First-principles data

GGA-PBEsol predicts that MnHfSi [P63/mmc] (remark: doubtful) has a D<sub>calc</sub> of 9.973 g cm⁻³, an avg. NN distance r<sub>NN</sub> of 2.510 angstrom, a cell parameter a of 4.098 angstrom, a length of lattice vector c of 5.989 angstrom and an average Mn-site bond length (3 nearest neighbors) of 2.366 angstrom.

GGA-PBEsol gives tetragonal ordered In<sub>0.5</sub>Al<sub>0.5</sub>As [#115] (with the lattice vectors of InAlP<sub>2</sub>) a single-crystal elastic constant C33 of 122.0 GPa, a single-crystal elastic constant C44 of 38.27 GPa, a Poisson's ratio (Voigt–Reuss–Hill average) of 0.368, a polycrystalline longitudinal sound velocity of 5.131 km/s, a S-wave velocity of the polycrystalline material of 2.343 km/s and a Θ<sub>D</sub> (elastic) of 277.6 K.

PET-OMAD-S (machine-learned potential) gives cubic Au [#225] a volume per atom of 16.9 Å3/atom. As measured, Au (Fm-3m) has a volume of 16.96 Å³/atom (diffraction).

TPSS predicts that SnGe2O6 [C2] (+1.2% biaxial strain in the (001) plane) (remark: doubtful) has a hole eff. mass (directional harmonic avg.) of 4.902 m₀.